First-principles data

crystal & symmetry & system & theory & remark & cell volume per atom [A^3/atom] & experiment \\
\hline
Si2CrMo2N5 & R3m & - & DFT (PBEsol) & not the ground state & 8.7 & - \\
ordered Hf$_{0.5}$Zr$_{0.5}$O$_2$ & P2$_1$/m, #11 & - & DFT (PBE) & - & 11.4 & - \\
NbS$_4$Te$_4$W$_3$ & P3m1, #156 & - & PBE+D3(BJ) & - & 20.8 & - \\
AlAsInSb & Pmm2, #25 & (001)-plane biaxial strain: +1% & PBE+D4 & - & 28.8 & - \\
CaO$_6$Ru$_2$Sr & I$\bar{4}$2m, #121 & (001)-plane biaxial strain: +1.2% & DFT (PBE) & - & 12.2 & - \\
Ba$_2$O$_6$TiZr & P4/mmm, #123 & uniaxially strained by +3% along [001] & PET-OMat-S (machine-learned potential) & - & 14.4 & - \\
GeN$_4$Si$_2$ & Pm, #6 & (001)-plane biaxial strain: +3% & GFN1-xTB (tight binding) & - & 12.2 & - \\
CuSe (copper(II) selenide) & F$\bar{4}$3m, #216 & - & PET-MAD-S 1.6 (machine-learned potential) & - & 20.0 & CuSe (P63/mmc): volume = 19.31 Å³/atom (diffraction) \\